an estimate of Ce³⁺'s light (r²SCAN+U ΔSCF and a learned potential's force constants) predicts that Sr4ZrO6 (R-3c) has an estimated ΔE_Stokes(Ce³⁺) of 0.32 eV and an estimated FWHM of each of the two Ce³⁺ emission bands at 300 K of 229 meV.